Simulation summary

With PBEsol+U, we obtain for hcp Hf a volume of 21.5 Å³ per atom. Experiment gives it a volume of 22.38 Å³/atom (diffraction).

With PBEsol, we obtain for YTaO$_{4}$ (P2$_{1}$, #4) (under biaxial strain of +1.6% in the (001) plane) a volume of 11.9 Å³ per atom. Measurements on unstrained YTaO4 (P2/c) find a volume of 12.21 Å³/atom (diffraction).

With PBE+D3(BJ), we obtain for ordered In$_{0.5}$Ga$_{0.5}$Te (P$\bar{6}$m2, #187) a volume of 32.4 Å³ per atom.

With PBE, we obtain for Ca$_{3}$Mg$_{3}$N$_{4}$ (P2/m, #10) a volume of 16.2 Å³ per atom.